Relaxed structures from a DFT study of BP (F-43m) with C on 3.12% of the B sites (1.3×10²¹ cm⁻³); periodic array of neutral dopants, at the undoped r2SCAN lattice

They can include metastable forms, forms that only their symmetry keeps from distorting, and reference structures, such as a clean host or a free molecule. Many lattices were held, and may come from another functional.

A doped cell (31 B, 1 C and 32 P atoms), relaxed in r2SCAN on the undoped crystal's lattice:
64
Lattice="9.0723 0 0 0 9.0723 0 0 0 9.0723" pbc="T T T"
C 0 0 0
B 4.536 0 0
B 6.816 2.257 0.011
B 0 4.536 0
B 4.536 4.536 0
B 2.257 6.816 0.011
P 1.119 1.119 1.119
P 5.668 1.136 1.136
P 3.395 3.395 1.137
P 7.937 3.404 1.136
P 1.136 5.668 1.136
P 5.677 5.677 1.137
P 3.404 7.937 1.136
P 7.953 7.953 1.119
B 6.816 0.011 2.257
B 4.535 2.268 2.268
B 9.061 2.257 2.257
B 2.268 4.535 2.268
B 6.804 4.538 2.268
B 0.011 6.816 2.257
B 4.538 6.804 2.268
B 2.257 9.061 2.257
P 3.395 1.137 3.395
P 7.937 1.136 3.404
P 1.137 3.395 3.395
P 5.67 3.403 3.403
P 3.403 5.67 3.403
P 7.935 5.677 3.395
P 1.136 7.937 3.404
P 5.677 7.935 3.395
B 0 0 4.536
B 4.536 0 4.536
B 2.268 2.268 4.535
B 6.804 2.268 4.538
B 0 4.536 4.536
B 4.536 4.536 4.536
B 2.268 6.804 4.538
B 6.804 6.804 4.535
P 1.136 1.136 5.668
P 5.677 1.137 5.677
P 3.403 3.403 5.67
P 7.935 3.395 5.677
P 1.137 5.677 5.677
P 5.67 5.67 5.67
P 3.395 7.935 5.677
P 7.937 7.937 5.668
B 2.257 0.011 6.816
B 0.011 2.257 6.816
B 4.538 2.268 6.804
B 2.268 4.538 6.804
B 6.804 4.535 6.804
B 4.535 6.804 6.804
B 9.061 6.816 6.816
B 6.816 9.061 6.816
P 3.404 1.136 7.937
P 1.136 3.404 7.937
P 5.677 3.395 7.935
P 3.395 5.677 7.935
P 7.937 5.668 7.937
P 5.668 7.937 7.937
P 7.953 1.119 7.953
P 1.119 7.953 7.953
B 2.257 2.257 9.061
B 6.816 6.816 9.061
